Zr2CN (C2/m), (010) surface, 4.9 Å film
functional: RPBE
work function: 2.55 eV

BiSbSe2Te, antimony-site silicon (SiSb) in a sheet, substitution level 1/7
functional: r²SCAN
remark: doubtful
CBM depth below vacuum: 4.62 eV

AlGaIn2O6 (Cm, #8)
functional: MACE-MPA-0 (machine-learned potential)
vt (polycrystal): 3.243 km s⁻¹
elastic Debye temperature θD: 464.8 K

LaTa3O9 (C2/m), N substituting for O (site 2 of 7), 1 in 18
functional: SevenNet-0 (machine-learned potential)
energy of substitution: 4.86 eV

CuNiO4 (Imma, #74)
functional: GGA-PBEsol
largest local spin magnetic moment μ_spin: 0.243 μB

low cristobalite (O2Si)
functional: PET-OMat-S (machine-learned potential)
V/N: 15.3 A^3/atom
lab value: volume 14.36 Å³/atom (301 K, diffraction)

LiMnNbO4 (P4_322, #95), oxygen-site fluorine (FO) (site 1 of 2), substitution level 1/16
functional: r²SCAN
net spin magnetic moment per cell: 19 μB
largest local spin magnetic moment μ_spin: 4.477 μB

Co4Mo3Si4V (P-43m, #215)
functional: GGA-PBE
mass per unit volume: 6.793 g cm⁻³
mean nearest-neighbour distance: 2.384 angstrom
cell length a: 5.517 angstrom
V–neighbour distance averaged over the 4 closest atoms: 2.374 angstrom
Mo–neighbour distance averaged over the 4 closest atoms: 2.394 angstrom

Ti (P6/mmm), Sc substituting for Ti (11-fold site), 11.1% Sc
functional: DFT-LDA
electronic density of states near the Fermi level (within about 0.4 eV): 1.121 states/eV per atom

BiSbTe3 (P2_1/m, #11), 2D form, 1L
functional: PBE+D3(BJ)
valence band maximum below the vacuum level: 5.11 eV

CuAu-ordered InGaSb2 (P-4m2)
functional: r²SCAN
remark: doubtful: it includes the strain energy of another functional's geometry
mixing enthalpy with respect to F-43m InSb and F-43m GaSb: 17.87 meV atom⁻¹

cubic K3Sb(110), slab thickness = 5.9 Å
functional: GGA-PBE
CBM depth below vacuum: 2.03 eV
lab value: K3Sb (cubic, Fm-3m): electron affinity 0.9 eV (p-type)